{"compound": "wurtzite aluminium nitride", "system": "arsenic-on-nitrogen substitution (AsN)", "method": "r2SCAN meta-GGA", "nearest-neighbour As–N distance, charge state +6 [Å]": 1.87, "As off-site displacement, q = +6 [Å]": 1.44, "nearest-neighbour As–Al distance, charge state +2 [Å]": 2.29, "As off-site displacement, q = +2 [Å]": 0.18, "nearest-neighbour As–Al distance, charge state 0 [Å]": 2.21, "As off-site displacement, q = 0 [Å]": 0.04}
{"compound": "adsorbate-free Ru(0001) surface", "system": "ordered monolayer of the carboxylic acid C12H24O2 (R-COOH → RCOO* + ½ H2, R = undecyl), 3.97 molecules per nm², 1 per cell", "method": "rev-vdW-DF2", "remark": "not checked against measurements", "energy of reaction per attached molecule starting from the unfunctionalised substrate and the gas (negative if downhill) [eV]": -2.14, "ΔE_rxn per unit area (vs uncoated surface + gas, negative if exothermic) [eV/nm²]": -8.5, "work function Φ of the uncoated substrate [eV]": 5.34}
{"compound": "amorphous mixed oxide of indium, gallium and zinc in the atomic proportions 2:1:1", "system": "O atom (bonded to 3 Ga; 2.55 Å from the defect) at interstitial H (charge -1; as a hydroxyl; nearest metals In at 2.7 Å, In at 2.8 Å, In at 2.9 Å, Ga at 2.9 Å and Ga at 2.9 Å)", "method": "r2SCAN meta-GGA", "remark": "such values missed their lab check; a learned potential made the glass; metals trap two of the electrons, and in HSE06 such forms are almost never as stable as charge +1; includes a lasting rearrangement of the glass; the sign means little, as η is near 1", "oxygen-17 quadrupolar coupling C_Q [MHz]": 4.54, "asymmetry η_Q of the quadrupole coupling tensor": 0.96}
{"compound": "zinc-blende GaP", "space_group": "F-43m", "system": "O on P's site, charge 0, spin 1/2, about C3v symmetry, nucleus: P with 4 Ga at 2.35 to 2.39 Å, 4.42 Å from the atom with the most spin, mean of 6 alike", "method": "r2SCAN on HSE06 geometries", "site spin magnetisation (Voronoi-cell integration) [electrons]": 0.008}
{"compound": "decomposition of surface-bound BHCl2 to surface-bound BHCl and chlorine adatom on Mo(110)", "method": "harmonic transition-state theory on rev-vdW-DF2", "remark": "this method missed its lab check on barriers", "log10 of the forward rate constant in s⁻¹ at 200 °C": 12.6, "log10 of the forward rate constant in s⁻¹ at 300 °C": 12.7, "log10 of the forward rate constant in s⁻¹ at 400 °C": 12.7, "log10 of the site-normalized backward rate constant in s⁻¹ at unit coverages, 300 °C": 3.6, "base-10 logarithm of the reactive sticking coefficient at 300 °C": 0.0}
{"compound": "CuAl2 (copper dialuminide)", "space_group": "#140", "system": "Hf dissolved, rich limits set by the pure elements or spontaneous vacancies, ignoring other compounds", "method": "PBEsol on r2SCAN geometries", "remark": "the same calculation in r2SCAN missed its lab check", "equilibrium E_a for Al-vacancy-assisted diffusion from the ground-state site, Cu-rich [eV]": 1.81, "Q (V_Al mechanism, equilibrium, Al-rich, from the most stable site) [eV]": 2.07}
{"compound": "CoSi2", "space_group": "Fm-3m", "system": "randomly placed Ge atoms on Si sites, 5.8 per 100 lattice sites, or 9% of the Si sites", "method": "DFT (PBEsol)", "atomic RMSD from ideal lattice sites [Å]": 0.03, "largest principal strain against the perfect crystal at equal volume (in any cell, uncertain by up to 2 points) [%]": 0.4}
{"compound": "Al3Sc (scandium trialuminide)", "space_group": "#221", "system": "self-supporting film (orientation (110), thickness 1.3 nm), 9 atomic layers, both faces Al-terminated, 300 K, current along [1-10]", "method": "PBEsol on rescaled r2SCAN geometries", "remark": "not checked against measurements", "ballistic conductance divided by width (G_b/W) [G₀/nm]": 7.27, "area-normalized ballistic conductance [×10¹⁵ S/m²]": 0.435, "conductance per unit cross section relative to bulk in the ballistic limit": 0.754, "fraction of bulk conductivity at the same constant scattering time": 0.435}
{"compound": "monolayer MoTe2", "method": "HSE06+D3(BJ)//r2SCAN+rVV10", "remark": "a thin slab's edges, which may be those of its other face", "valence band maximum relative to the vacuum level [eV]": -5.21, "conduction band minimum relative to the vacuum level [eV]": -3.70}
{"compound": "the gas-phase dissociation GeHEt3⁺ → GeHEt2 + C2H5⁺", "method": "ωB97M-V//ωB97X-D3(BJ)", "remark": "not checked against measurements", "dissociation energy (T = 0 K) [eV]": 2.62}
{"compound": "amorphous mixed oxide of indium, gallium and zinc in the atomic proportions 10:1:1", "system": "In atom (with a share of the trapped electrons; neighbours O at 2.15, 2.17, 2.24 and 2.28 Å; nearest metal In at 3.05 Å; 2.03 Å from the defect) at an O vacancy (charge 0; the missing O was bonded to 4 In; nearest metals In at 2.0 Å, In at 2.0 Å, In at 2.5 Å, In at 3.0 Å and Zn at 3.4 Å)", "method": "HSE06 ΔSCF on r2SCAN geometries", "remark": "not checked against measurements; a learned potential made the glass; it may ionize in a larger cell", "ΔBE(In 3d) relative to the In mean in the defect-free film [eV]": -0.64}
{"compound": "[NbOF2(OH)(H2O)2] = [NbOF2(OH)2(H2O)]⁻ + H⁺ in aqueous solution", "method": "PBE0-D3(BJ)/SMD//B3LYP-D4 with no outer waters and a literature proton hydration energy", "remark": "the same calculation in ωB97M-V/SMD missed its lab check; the method's mean absolute error on like measurements is 4.1 log units", "negative base-10 logarithm of the acid dissociation constant at 25 °C": 5.2}
{"compound": "TaBr5 + SiH2Cl2 → Ta(SiHCl2)Br4 + HBr (silylation, gas phase)", "method": "r2SCAN-D4//ωB97X-D3(BJ)", "remark": "not checked against measurements", "enthalpy of reaction at 298 K [kJ/mol]": 115.4}
{"compound": "Co(CO)2(NO)* → Co(CO)(NO)* + CO* on Co(0001)", "method": "rev-vdW-DF2", "remark": "this method missed its lab check", "activation energy from the adsorbed reactant [eV]": 0.28}
{"compound": "amorphous mixed oxide of indium, gallium and zinc in the atomic proportions 2:1:3", "system": "In atom (bonded to 6 O at 2.12 to 2.30 Å), defect-free, quenched sample 1", "method": "r2SCAN meta-GGA", "remark": "such values missed their lab check, which had only other elements; a learned potential made the glass", "¹¹⁵In C_Q [MHz]": 116, "asymmetry η_Q of the quadrupole coupling tensor": 0.79}
{"compound": "Mg:ZrO2 in the antipolar Pbca phase, 3.12 cation% Mg, with compensating V_O on 1.56% of O sites", "system": "clamped to the polar phase's (001) plane at +3% biaxial strain, in its own lowest orientation, one quasi-random Zr31MgO63 cell", "method": "r2SCAN meta-GGA", "remark": "not checked against measurements", "smallest of the three pseudocubic lattice parameters [Å]": 4.927, "intermediate-length cell edge in the pseudocubic setting [Å]": 5.222, "longest pseudocubic lattice parameter [Å]": 5.435}
{"compound": "aqueous acid–base equilibrium C6H10N3O2⁺ ⇌ H⁺ + C6H9N3O2", "system": "ligand, in any protonation state: L-histidinate", "method": "ωB97M-V/C-PCM//B3LYP-D4 with no outer waters and a literature proton hydration energy", "remark": "the same calculation in ωB97M-V/SMD missed its lab check", "negative base-10 logarithm of the acid dissociation constant at 25 °C": 3.1}
{"compound": "LaOs2Si2", "space_group": "I4/mmm", "method": "DFT (PBEsol)", "lattice parameter along the a axis [Å]": 4.1894, "lattice parameter c [Å]": 9.9568, "expt.": "a = 4.199 Å"}
{"compound": "CH adlayer on the Si-terminated Mo5Si3 (110) facet", "system": "1.01 nm² cell", "method": "RPBE//rev-vdW-DF2", "remark": "not checked against measurements", "E_form per adsorbate (mean, 1.0 nm⁻², reference states CH4(g), H2(g)) [eV]": 1.32, "E_form per adsorbate (mean, 4.0 nm⁻², reference states CH4(g), H2(g)) [eV]": 1.32, "E_form per adsorbate (mean, 6.0 nm⁻², reference states CH4(g), H2(g)) [eV]": 1.36, "E_form per adsorbate (mean, 8.0 nm⁻², reference states CH4(g), H2(g)) [eV]": 1.54}
{"compound": "Ge–O scission in GeH3-OH by H3PO4(aq)", "system": "3 further explicit waters, etchant at 1 mol/L, associative path", "method": "ωB97M-V/C-PCM//B3LYP-D4", "remark": "this method missed its lab check; the change with temperature is unreliable", "log10 of the per-bond transition state theory rate in s⁻¹ at 80 °C in 1 M etchant": 2.1, "log10 of the per-bond transition state theory rate in s⁻¹ at 160 °C in 1 M etchant": 2.4}
{"compound": "Mo((CH3)3CN)2(N(CH3)2)2 adsorbed on Si-terminated tetragonal MoSi2(112)", "method": "detailed balance with unit sticking on optB88-vdW//rev-vdW-DF2", "remark": "the same calculation in rev-vdW-DF2 missed its lab check on binding energies", "log10 of the thermal desorption rate constant k_des in s⁻¹ at 200 °C": -10.4, "log10 of the thermal desorption rate constant k_des in s⁻¹ at 300 °C": -4.6, "log10 of the thermal desorption rate constant k_des in s⁻¹ at 400 °C": -0.5}
{"compound": "gaseous Zr(NMe2)2", "method": "PBE0-D3(BJ)", "remark": "a ground state's spin is unsure", "energy of the triplet relative to the singlet [kJ/mol]": -0.5}
{"compound": "monoclinic zirconium(IV) oxide", "system": "chlorine-fluorine pair (ClO–FO), charge +2, on the O site with 3 Zr at 2.05 to 2.16 Å, atom: Zr with 5 O at 2.01 to 2.27 Å, 1 F at 2.43 Å and 1 Cl at 2.44 Å, 2.4 Å from the defect", "method": "HSE06 ΔSCF on r2SCAN geometries", "remark": "such values missed their lab check, which had only other elements", "Zr 3d BE shift vs. pristine crystal [eV]": 0.55}
{"compound": "wurtzite GaN with Er on 25% of the cation sites", "system": "stress-free, one quasi-random Ga36Er12N48 cell, single domain", "method": "r2SCAN meta-GGA", "remark": "not checked against measurements", "C11 [GPa]": 266, "C12 [GPa]": 129, "C13 [GPa]": 114, "C33 [GPa]": 252, "C44 [GPa]": 73}
{"compound": "m-HfO2 (100) slab in vacuum (P21/c, 6 cation layers)", "system": "with 1 × (O replaced by 2 Cl) on each face per 27 Å² cell", "method": "one-shot HSE06 on r2SCAN+rVV10 orbitals and geometries", "remark": "not checked against measurements; the k-mesh can miss a band edge", "electron affinity (EA) based on the bulk conduction band edge, averaged over the top and bottom surfaces [eV]": 3.60}
{"compound": "gas-phase dissociation GeH2(SMe2)⁻ (in loosely held pieces) → GeH2⁻ + Me2S", "method": "ωB97M-V//ωB97X-D3(BJ)", "remark": "not checked against measurements", "dissociation energy (T = 0 K) [eV]": 0.29}
{"compound": "gaseous GaMe(NH2)⁺", "system": "singlet, cation of: amido(methyl)gallium", "method": "ωB97X-D3(BJ)", "ZPVE [eV]": 1.669, "smallest harmonic wavenumber [cm⁻¹]": 54, "highest harmonic vibrational frequency [cm⁻¹]": 3685}
{"compound": "abstraction reaction Al(C2H5)3 + OH → Al(CH3CH)(C2H5)2 + H2O in the gas phase", "method": "transition-state theory with Eckart tunneling on r2SCAN-D4//ωB97X-D3(BJ)", "remark": "in ωB97M-V at 300 °C it's limited by collisions, so only an upper bound; overstated, as the saddle lies below the reactants; the pair may be trapped as a complex", "log10 k at 100 °C (high-pressure limit, k in cm³ molecule⁻¹ s⁻¹)": -9.2, "log10 k at 200 °C (high-pressure limit, k in cm³ molecule⁻¹ s⁻¹)": -9.2, "log10 k at 300 °C (high-pressure limit, k in cm³ molecule⁻¹ s⁻¹)": -9.1, "log10 k at 400 °C (high-pressure limit, k in cm³ molecule⁻¹ s⁻¹)": -9.1}
{"compound": "amorphous InGaZnO4 with an amorphous Al2O3 overlayer", "system": "Al atom (bonded to 4 O at 1.75 to 1.84 Å; 2.3 Å from the defect's centre; 0.7 Å into the amorphous Al2O3 from the interface) at an O vacancy (charge 0; 0.4 Å into the amorphous Al2O3 from the interface) in a stack", "method": "HSE06 ΔSCF", "remark": "atoms' shifts narrowly missed their lab check; one small model of the interface; includes a wider rearrangement of the stack; the frozen core made Al's shifts 12% off in test molecules", "Al 2p BE shift vs. the same atom without the defect [eV]": -0.24}
{"compound": "amorphous In-Ga-Zn oxide (In:Ga:Zn = 3:1:1)", "system": "O atom (bonded to 1 In and 2 Ga at 1.88 to 2.05 Å), defect-free, quenched sample 1", "method": "HSE06 on r2SCAN geometries", "remark": "such values missed their lab check; a learned potential made the glass", "oxygen-17 quadrupolar coupling C_Q [MHz]": 3.47}
{"compound": "methylated amorphous SiO2 (a model of SiOCH), with 2.8 Si-CH3 and 1.4 OH per nm², carrying the product of O-H* + Ru(tmm)(CO)3 → O-Ru(CO)3(tmm·H)*", "system": "reaction Ru(CO)3(tmm·H)* + H2 → Ru(CO)2(tmm·H)(H2)* + CO, 1.45 nm² cell, gas at 10 Pa", "method": "transition-state theory on HSE06-D3(BJ)//r2SCAN+rVV10", "remark": "not checked against measurements; a lower path may exist; one patch of a glass that a learned potential made; the precursor's own reaction is doubtful; the slab may have a lower form; with estimated vibrations", "log10(k/s⁻¹) from the adsorbed state at 250 °C": -4.5}
{"compound": "amorphous HfSiO4", "system": "reaction Si-O + H2O → Si-OH + H-O of one molecule with one Si-O bond, at one 1.59 Å bond picked for a low transition state, with the attacked Si bonded to 4 O, and the leaving O to 1 Si and 1 Hf at an angle of 117° to the bond", "method": "rev-vdW-DF2 on r2SCAN+rVV10 geometries", "remark": "not checked against measurements; a learned potential made the glass; other bonds change too; the search is unsure in glasses with a metal", "energy of the molecular precursor state relative to the gas-phase molecule plus the empty glass [eV]": -1.55}